| formula | symmetry | measured | functional | volume [Å³/atom] |
|---|---|---|---|---|
| Zr5Al4 | P63/mcm | - | r2SCAN | 19.9 |
| Li3MnCu2 | Pmmn | - | r2SCAN | 14.7 |
| rhombohedral MnNiS2 | R3m, rhombohedral | - | r2SCAN+rVV10 | 18.3 |
| orthorhombic AsCuMg | Cmmm, orthorhombic | AsCuMg (P4/nmm): volume 16.31 Å³/atom (diffraction) | r2SCAN | 18.0 |
| triclinic CoWO4·H2O | P-1, triclinic | - | r2SCAN+U | 11.8 |
| tetragonal NNiV | P4/nmm, tetragonal | - | r2SCAN | 9.4 |
| rhombohedral Cd3CsLuS5 | R3m, rhombohedral | - | r2SCAN | 26.5 |
| orthorhombic B3Mo2W2 | Imm2, orthorhombic | - | r2SCAN | 11.4 |
| Rb3Co2O5 | Cm | - | r2SCAN+U | 18.5 |
| tetragonal AsBr5Mn4 | I-4, tetragonal | - | r2SCAN+U+rVV10 | 25.3 |
| triclinic Fe5Li9O14 | P-1, triclinic | - | r2SCAN+U | 8.5 |
| tetragonal RuTi2 | I4/mmm, tetragonal | - | PBEsol | 14.8 |
| triclinic C4Cl5O8Sb3 | P1, triclinic | - | r2SCAN+D4 | 19.0 |
| hexagonal CaHgO2 | P63/mmc, hexagonal | - | r2SCAN | 17.3 |
| tetragonal CsO2Ti | I-42d, tetragonal | - | r2SCAN+U | 19.1 |
| rock-salt MgS | Fm-3m | volume 17.61 Å³/atom (diffraction) | r2SCAN+rVV10 | 17.5 |
| cubic FeNi2O4 | Fd-3m, cubic | - | r2SCAN | 9.8 |
| orthorhombic nickel hydroxide | Pmn21, orthorhombic | Ni(OH)2 (P-3m1): volume 7.80 Å³/atom (293 K, diffraction) | r2SCAN+U+rVV10 | 7.3 |
| tetragonal Cu3NiS4 | I-42m, tetragonal | - | r2SCAN | 17.1 |
| rhombohedral AsCoNaO4 | R-3, rhombohedral | - | r2SCAN | 13.6 |
| orthorhombic BN3OSi2 | Pmn21, orthorhombic | - | r2SCAN | 12.5 |
| monoclinic AgCl7Ta | P21/m, monoclinic | - | r2SCAN+rVV10 | 27.7 |
| monoclinic F6Li3Sc | C2, monoclinic | - | r2SCAN | 11.1 |
| CsCrSnCl6 | F-43m | - | r2SCAN+U | 30.4 |